Calculated properties

compound & symmetry & case & method & volume [Å³ per atom] & observed \\
\hline
C$_{10}$H$_{2}$CuF$_{12}$O$_{4}$ & P$\bar{1}$ & at 3 GPa & r2SCAN+D3(BJ) & 9.9 & C10H2CuF12O4 (P-1) at ambient pressure: volume = 12.02 Å³/atom (100 K, diffraction) \\